Task: estimate the r2SCAN shifted to the HSE06 gap result for Cs2Rb5Au3O2 in I4/mmm.
Answer: refractive index at long wavelengths 2.00, electronic permittivity 3.98, refractive index at 589 nm 2.11, birefringence at long wavelengths 0.162, birefringence at 589 nm 0.403 and onset of direct absorption at 1 per μm 1.40 eV

Task: estimate the r2SCAN+U shifted to the HSE06 gap result for Fe7O2F14 in P-1.
Answer: refractive index at long wavelengths 1.71, electronic permittivity 2.91, refractive index at 589 nm 1.71, birefringence at long wavelengths 0.149, birefringence at 589 nm 0.246 and onset of direct absorption at 1 per μm 1.65 eV

Q: What does r2SCAN shifted to the HSE06 gap give for AuOF in R-3?
A: The refractive index at long wavelengths is 2.01, the electronic permittivity is 4.03, the refractive index at 589 nm is 2.10, the birefringence at long wavelengths is 0.036, the birefringence at 589 nm is 0.026 and the Abbe number is 14.

Task: estimate the r2SCAN+U shifted to the HSE06 gap result for alpha-PbO2-type manganese(II) fluoride.
Answer: refractive index at long wavelengths 1.51, electronic permittivity 2.27, refractive index at 589 nm 1.52, birefringence at long wavelengths 0.010, birefringence at 589 nm 0.010 and Abbe number 67
When MnF2 (P42/mnm) is measured, the size of the birefringence is 0.029 (at 632 nm). When MnF2 (rutile, P42/mnm) is measured, the refractive index is 1.476 (single crystal) and the electronic permittivity is 2.25 (single crystal, along c, infrared reflectivity).

Q: What does r2SCAN+rVV10 shifted to the HSE06 gap give for C10H13NO4 in P-1?
A: The refractive index at long wavelengths is 1.68, the electronic permittivity is 2.82, the refractive index at 589 nm is 1.71, the birefringence at long wavelengths is 0.264, the birefringence at 589 nm is 0.298 and the Abbe number is 30.

Task: estimate the r2SCAN+rVV10 shifted to the HSE06 gap result for C30H36Cl4Mn2N6 in P-1.
Answer: refractive index at long wavelengths 1.69, electronic permittivity 2.87, refractive index at 589 nm 1.72, birefringence at long wavelengths 0.191, birefringence at 589 nm 0.208 and Abbe number 35

Q: What does r2SCAN+rVV10 shifted to the HSE06 gap give for CaAg2PuCl8 in P2/m?
A: The refractive index at long wavelengths is 2.25, the electronic permittivity is 5.07, the refractive index at 589 nm is 1.96, the birefringence at long wavelengths is 0.497, the birefringence at 589 nm is 1.487 and the onset of direct absorption at 1 per μm is 1.16 eV.

Q: What does r2SCAN shifted to the HSE06 gap give for TlCrP2S7 in C2?
A: The refractive index at long wavelengths is 2.40, the electronic permittivity is 5.78, the refractive index at 589 nm is 2.56, the birefringence at long wavelengths is 0.165, the birefringence at 589 nm is 0.219 and the Abbe number is 11.

Task: estimate the r2SCAN+rVV10 shifted to the HSE06 gap result for KRhH2Cl8 in P-1.
Answer: refractive index at long wavelengths 3.17, electronic permittivity 10.0, refractive index at 589 nm 1.20, birefringence at long wavelengths 0.986, birefringence at 589 nm 1.054 and onset of direct absorption at 1 per μm 0.76 eV

Task: estimate the r2SCAN+rVV10 shifted to the HSE06 gap result for C7H10FN3O3S in P-1.
Answer: refractive index at long wavelengths 1.68, electronic permittivity 2.81, refractive index at 589 nm 1.71, birefringence at long wavelengths 0.185, birefringence at 589 nm 0.205 and Abbe number 31

Q: What does r2SCAN+rVV10 shifted to the HSE06 gap give for RbAlSe2 in Fddd?
A: The refractive index at long wavelengths is 2.03, the electronic permittivity is 4.12, the refractive index at 589 nm is 2.10, the birefringence at long wavelengths is 0.071, the birefringence at 589 nm is 0.077 and the Abbe number is 20.

Q: What does r2SCAN+rVV10 shifted to the HSE06 gap give for Cs2TlInCl4 in P2/m?
A: The refractive index at long wavelengths is 1.83, the electronic permittivity is 3.33, the refractive index at 589 nm is 1.88, the birefringence at long wavelengths is 0.013, the birefringence at 589 nm is 0.011 and the Abbe number is 22.